1T-PdSe₂, +1.2% [0001] uniaxial strain | HSE06 | computed band gap 0.00 eV [measured: unstrained PdSe2 (layered pentagonal, Pbca): band gap = 0.5 eV (optical transmission and reflection)]
TiGeO₄ in No. 82 | CAM-B3LYP | computed band gap 9.45 eV
MnP-type MoAs in No. 62, -0.75% [010] uniaxial strain | PBEsol | computed band gap 0.00 eV
SnAl₂ZnN₄ in No. 6 | r2SCAN | computed band gap 1.24 eV
Hg₂MgSTe₂ in No. 8 | PBEsol (remark: doubtful: the gap is so narrow that the bands may be crossed or inverted) | computed band gap 0.05 eV
ZrTi₂Se₅Te in No. 156, under biaxial strain of -3% in the (0001) plane | HSE06 | computed band gap 0.00 eV
C₆H₆S₆ in No. 14, +2.4% [010] uniaxial strain | vdW-DF3-opt1 | computed band gap 2.36 eV
LiAs₃O₈ in No. 12 | HSE06 | computed band gap 3.17 eV